Calculated properties

- rutile-phase TiO₂ containing 1 In and 1 Ta in place of Ti atoms per 8 formula units, most stable of the configurations tested, unstressed P1 structure, axes as in ideal rutile with a ≤ b: r²SCAN+rVV10 (remark: not checked against measurements; functionals give different space groups) lattice constant a 4.651 Å, lattice constant b 4.651 Å, lattice constant c 3.008 Å, volume per formula unit 32.53 Å³, largest deviation of a cell angle from 90° 0.6 degrees
- layered hexagonal (held flat) GaN with Sc on 41.7% of the cation sites, clamped to the wurtzite phase's (0001) plane at +3% biaxial strain, one quasi-random Ga28Sc20N48 cell: r²SCAN+rVV10 (remark: not checked against measurements) lattice constant a 3.433 Å, lattice constant c 4.597 Å
- zinc blende Ga0.75Sc0.25N with Y on 2.08% of the cation sites, stress-free, one quasi-random Ga35Sc12YN48 cell: r²SCAN+rVV10 (remark: not checked against measurements) lattice constant a 4.599 Å
- wurtzite Al₀.₆₇Sc₀.₃₃N with Si on 4.17% of the cation sites and C on 4.17% of the anion sites, zero stress, one Al₃₀Sc₁₆Si₂C₂N₄₆ special quasirandom structure (SQS): GGA-PBEsol (remark: not checked against measurements) lattice constant a 3.271 Å, lattice constant c 4.958 Å
- ZrO₂ (Pca2₁) doped with Ce at 12.5% of the cation sublattice, (111) film, +2% epitaxial strain, one Zr₂₈Ce₄O₆₄ SQS supercell: r²SCAN+rVV10 (remark: not checked against measurements) lattice constant a 5.351 Å, lattice constant b 5.156 Å, lattice constant c 5.175 Å
- AlN in the flat-layer P6_3/mmc-type hexagonal structure (planarity imposed), with Zn on 8.33% and Si on 8.33% of cation sites, film constrained in plane to the (0001) net of the wurtzite phase, equibiaxial strain -1%, alloy modeled by one Al₄₀Zn₄Si₄N₄₈ SQS: r²SCAN (remark: not checked against measurements) lattice constant a 3.074 Å, lattice constant c 4.569 Å
- zb-AlN with 4.17% of the cation sites and 4.17% of the N sites left vacant for charge compensation, fully relaxed Al₄₆N₄₆ supercell: DFT-LDA lattice constant a 4.359 Å
- wurtzite ZnO with 16.7% Li and 16.7% B on the cation sublattice, zero stress, one Zn₃₂Li₈B₈O₄₈ special quasirandom structure (SQS): DFT-LDA (remark: not checked against measurements) lattice constant a 3.093 Å, lattice constant c 4.942 Å
- Y₂BiO₂ (space group I4/mmm, tetragonal): r²SCAN lattice constant a 3.868 Å, lattice constant c 13.489 Å; vs experimental value: a = 3.872, c = 13.235 Å (ThCr2Si2 type, polycrystal, nominal O content x = 1.4, reductive, powder XRD Rietveld)
- SrTiO₃ (perovskite, 4 f.u.) with 1 Mg-for-Ti and 1 W-for-Ti substitutions, stress-free P1̄ structure, most stable ordering found, pseudocubic frame with a ≤ b ≤ c: DFT-LDA (remark: not checked against measurements) lattice constant a 3.864 Å, lattice constant b 3.864 Å, lattice constant c 3.918 Å, volume per formula unit 58.51 Å³, mean bond angle at the anions that join octahedra 169.0 degrees
- wurtzite AlN with Be on 4.17% of the cation sites and O on 4.17% of the anion sites, zero stress, one Al₄₆Be₂N₄₆O₂ special quasirandom structure (SQS): HSE (remark: not checked against measurements) lattice constant a 3.099 Å, lattice constant c 4.945 Å
- perovskite CaTiO₃ with 4 Ca replaced by Y and 4 Ti by Al in a supercell of 8 formula units, single SQS, zero stress, space group P1, pseudocubic axes with a ≤ b ≤ c: GGA-PBEsol (remark: not checked against measurements) lattice constant a 3.732 Å, lattice constant b 3.763 Å, lattice constant c 3.764 Å, volume per formula unit 52.83 Å³
- ZrO₂ with tantalum on 12.5% of its cation sites and charge-compensating vacancies on 3.12% of its cation sites, in the polar orthorhombic Pca2_1 phase, zero stress, one Zr₂₇Ta₄O₆₄ special quasirandom structure (SQS): DFT-LDA (remark: not checked against measurements) lattice constant a 5.198 Å, lattice constant b 4.988 Å, lattice constant c 5.014 Å
- polar o-HfO₂ with 6.25% of the cations replaced by Gd and 1.56% of the O sites left vacant as compensation, (001) film, -3% epitaxial strain, one Hf₃₀Gd₂O₆₃ SQS supercell: GGA-PBEsol (remark: not checked against measurements) lattice constant a 5.090 Å, lattice constant b 4.885 Å, lattice constant c 5.183 Å
- Gd-doped layered hexagonal GaN (16.7% of cation sites, layers held flat), film constrained in plane to the (0001) net of the wurtzite phase, equibiaxial strain -2%, alloy modeled by one Ga₄₀Gd₈N₄₈ SQS: r²SCAN (remark: not checked against measurements) lattice constant a 3.232 Å, lattice constant c 5.888 Å
- ZB AlN containing 4.17% strontium and 4.17% tin (cation basis), zero stress, one Al₄₄Sr₂Sn₂N₄₈ special quasirandom structure (SQS): r²SCAN+rVV10 (remark: not checked against measurements) lattice constant a 4.435 Å
- GaN in the flat-layer P6_3/mmc-type hexagonal structure (planarity imposed), with Ca on 25% and Zr on 25% of cation sites, zero stress, one Ga₂₄Ca₁₂Zr₁₂N₄₈ special quasirandom structure (SQS): GGA-PBEsol (remark: not checked against measurements) lattice constant a 3.609 Å, lattice constant c 4.678 Å
- polar o-Hf₀.₅Zr₀.₅O₂ with 6.25% of the cations replaced by La and 1.56% of the O sites left vacant as compensation, (111) film, -3% epitaxial strain, one Hf₁₅Zr₁₅La₂O₆₃ SQS supercell: r²SCAN (remark: not checked against measurements) lattice constant a 5.230 Å, lattice constant b 5.043 Å, lattice constant c 5.104 Å
- MoSi₂ (space group I4/mmm, tetragonal), structure type C11b, fixed hydrostatic tensile load σ1 = σ2 = σ3 = 2 GPa: GGA-PBEsol lattice constant a 3.203 Å, lattice constant c 7.844 Å; vs experimental value: MoSi2 (C11b, I4/mmm) at ambient pressure: a = 3.2, c = 7.86 Å
- wurtzite GaN with 8.33% Ca and 8.33% Si on the cation sublattice, zero stress, one Ga₄₀Ca₄Si₄N₄₈ special quasirandom structure (SQS): GGA-PBEsol (remark: not checked against measurements) lattice constant a 3.206 Å, lattice constant c 5.219 Å
- rock-salt MgO supercell with 1 of its 16 Mg atoms replaced by Be, (001) thin film at a biaxial misfit strain of -1%, Cm symmetry, a ≤ b in pseudocubic notation: r²SCAN+rVV10 (remark: not checked against measurements) lattice constant a 4.133 Å, lattice constant b 4.133 Å, lattice constant c 4.201 Å, volume per formula unit 17.94 Å³, largest deviation of a cell angle from 90° 0.2 degrees
- HfO₂ (Pca2₁) doped with Sn at 3.12% of the cation sublattice, zero stress, one Hf₃₁SnO₆₄ special quasirandom structure (SQS): DFT-LDA (remark: not checked against measurements) lattice constant a 5.184 Å, lattice constant b 4.977 Å, lattice constant c 4.999 Å
- w-AlN:Y with Y at 33.3% of cation sites, zero stress, one Al₃₂Y₁₆N₄₈ special quasirandom structure (SQS): r²SCAN (remark: not checked against measurements) lattice constant a 3.350 Å, lattice constant c 5.181 Å
- Ni3Sb (space group Pmmn), axes a < c < b: r²SCAN lattice constant a 4.245 Å, lattice constant b 5.273 Å, lattice constant c 4.479 Å; vs experimental value: a = 4.301, b = 5.35, c = 4.526 Å (diffraction, on the paper's own axes)